DFT-r2SCAN predicts that a (130) slab of CdAg2GeTe2Se2 in C2 (remark: perhaps lowered by a distortion) has an E_surf of 0.3 J m-2. py-sc-fermi, on r2SCAN's energies with HSE06's band edges gives pyrochlore Hf2Nd2O7 a Fermi level relative to the VBM at 700 K of 1.40 eV and a log10 of the free hole concentration in cm⁻³ at 700 K of 10.7. DFT-HSE06 gives iridarsenite (IrAs2) in P21/c a calculated direct gap Eg^dir of 1.58 eV. r2SCAN+rVV10 gives the (21-30) surface of RbMo3Te3 in P63/m an E_vac − EF of 3.6 eV. derived from the study of a defect (r2SCAN, against HSE06's band edges), and from the study of self-trapping (r2SCAN, with the carrier's self-interaction removed) gives the point defect H(i) in ν-DyBO3 an energy cost of replacing a hole with a proton of -1.32 eV. rev-vdW-DF2 predicts that Al2MgS4 in R-3m has a V/N of 21 Å³/atom. In experiments on Al2MgS4 (Pnma), the volume is 19.10 Å³/atom (diffraction). r2SCANh predicts that Bi3ScO6 in R-3 (no spin) has a calculated direct gap Eg^dir of 3.64 eV and a mass density of 7.95 g/cc. DFT-r2SCAN predicts that MnN in F-43m has a heat of formation of -0.4 eV per atom. DFT-r2SCAN gives Ga26ZrAs27 in F-43m a heat of formation of -0.4 eV per atom. DFT-r2SCAN predicts that a neutral N vacancy in YZr4N6 in Cmcm (N-rich) has an E_f of 3.9 eV. DFT-r2SCAN predicts that TiS in P-6m2 has a heat of formation of -1.7 eV per atom. When TiS (P63/mmc) is measured, the formation enthalpy is -65 kcal/mol (298 K). DFT-r2SCAN gives a (110) slab of LaN in I4mm an E_surf of 0.7 J m-2.